{"formula": "PdPtSb₂", "sg": "#164", "xc": "DFT-PBEsol", "remark": "doubtful", "mean Fermi speed [10⁵ m/s]": 7.288}
{"formula": "LaAu₂Al", "sg": "#166", "xc": "HSE12s", "electronic density of states near the Fermi level (within about 0.2 eV) [states/eV per atom]": 0.707, "mean Fermi speed [10⁵ m/s]": 5.229}
{"formula": "InGaAl₂Sb₂As₂", "sg": "#8", "xc": "OFR2", "electronic density of states near the Fermi level (within about 0.4 eV) [states/eV per atom]": 0.431}
{"formula": "AgAlSe₂", "sg": "#115", "case": "+1.5% biaxial strain in the (001) plane", "experimental value": "unstrained AgAlSe2 (I-42d): volume = 23.83 Å³/atom (diffraction)", "xc": "PET-OMAD-S (machine-learned potential)", "volume per atom [Å³/atom]": 24.3}
{"formula": "La₄Sn₃Ge", "sg": "#8", "xc": "BEEF-vdW", "electronic density of states near the Fermi level (within about 0.4 eV) [states/eV per atom]": 0.834}
{"formula": "GeSi₇C₂", "sg": "#160", "case": "-2% biaxial strain in the (0001) plane", "xc": "DFT-PBEsol", "unit-cell parameter a [angstrom]": 3.472, "c-axis lattice parameter [angstrom]": 45.21, "crystallographic density Dx [g/cm³]": 3.095, "average nearest-neighbor distance ⟨dNN⟩ [angstrom]": 2.108, "distance from silicon to the closest atom in its first coordination shell [angstrom]": 1.892, "first-shell Si bond distance (max.) [angstrom]": 2.343}
{"formula": "NaFeS₃", "sg": "#148", "case": "+2% biaxial strain in the (0001) plane", "xc": "WC", "strain energy [meV per atom]": 6.169, "half-trace of the in-plane stress tensor (compression negative) [GPa]": 2.595}
{"formula": "SrBiBS₄", "sg": "#12", "xc": "DFT (LDA)", "harmonic average of the effective mass of holes over crystal directions [m_e]": 0.546}
{"formula": "WCo₂Ni", "sg": "#123", "xc": "DFT-PBEsol", "electronic density of states near the Fermi level (within about 0.2 eV) [states/eV per atom]": 0.524, "mean Fermi speed [10⁵ m/s]": 2.366, "Voigt–Reuss–Hill shear modulus [GPa]": 149.3, "isotropic Young's modulus in the Voigt–Reuss–Hill (VRH) scheme [GPa]": 383.7, "C11 [GPa]": 443.6, "C12 [GPa]": 210.5}
{"formula": "HfSiC₂", "sg": "#186", "case": "at 7.5 GPa", "xc": "DFT-r2SCAN", "ΔV/V0 [%]": -3.880}
{"formula": "AlAsGeSe", "sg": "#156", "xc": "MACE-MPA-0+D3(BJ) (machine-learned potential)", "bulk modulus B0 [GPa]": 33}
{"formula": "TaRuCu₂", "sg": "#139", "xc": "SCAN", "formation enthalpy [eV atom⁻¹]": -0.12}
{"formula": "Rb₂Cu₂HfS₄", "sg": "#21", "case": "+1.5% uniaxial strain along [001]", "xc": "DFT-HSE06", "unit-cell parameter a [angstrom]": 5.756, "lattice parameter b [angstrom]": 13.46, "c-axis lattice parameter [angstrom]": 5.852, "crystallographic density Dx [g/cm³]": 4.431, "average nearest-neighbor distance ⟨dNN⟩ [angstrom]": 2.643, "distance from hafnium to the closest atom in its first coordination shell [angstrom]": 2.380}
{"formula": "Cr₃Rh", "sg": "#221", "xc": "rSCAN", "electronic density of states near the Fermi level (within about 0.2 eV) [states/eV per atom]": 1.311, "mean Fermi speed [10⁵ m/s]": 3.976}
{"formula": "K₃LiO₂", "sg": "#224", "xc": "DFT-HSE06", "volume per atom [Å³/atom]": 19.4}
{"formula": "K₄SeTe", "sg": "#123", "xc": "DFT (LDA)", "calculated energy gap [eV]": 2.06}
{"formula": "Co₂GaGe", "sg": "#225", "case": "+3% biaxial strain in the (001) plane", "xc": "DFT-HSE06", "net spin moment [μB per atom]": 0.47}
{"formula": "Hf₂PdSi₂", "sg": "#71", "case": "at 4.5 GPa", "xc": "DFT-PBEsol", "volume per atom [Å³/atom]": 15.8}
{"formula": "CaTiB4", "sg": "P6/mmm", "xc": "DFT-r2SCAN", "calculated energy gap [eV]": 0.00}
{"formula": "RbHgScF₆", "sg": "#149", "xc": "DFT-HSE06", "calculated direct gap Eg,dir [eV]": 5.418}
{"formula": "LaGaSe₂", "sg": "#26", "xc": "DFT (LDA)", "formation enthalpy [eV atom⁻¹]": -1.42}
{"formula": "Mg₂Sb₂S₄BrCl", "sg": "#8", "xc": "DFT-r2SCAN", "unit-cell parameter a [angstrom]": 12.66, "lattice parameter b [angstrom]": 3.810, "c-axis lattice parameter [angstrom]": 9.682, "crystallographic density Dx [g/cm³]": 3.810, "average nearest-neighbor distance ⟨dNN⟩ [angstrom]": 2.519, "∠(a, c) of the conventional cell [deg]": 90.94}
{"formula": "Pb₂Sb₂O₇", "sg": "#74", "xc": "DFT-r2SCAN", "formation enthalpy [eV atom⁻¹]": -1.50}
{"formula": "Na3O4F", "sg": "I4/mmm", "xc": "HSEsol", "volume per atom [Å³/atom]": 11.6}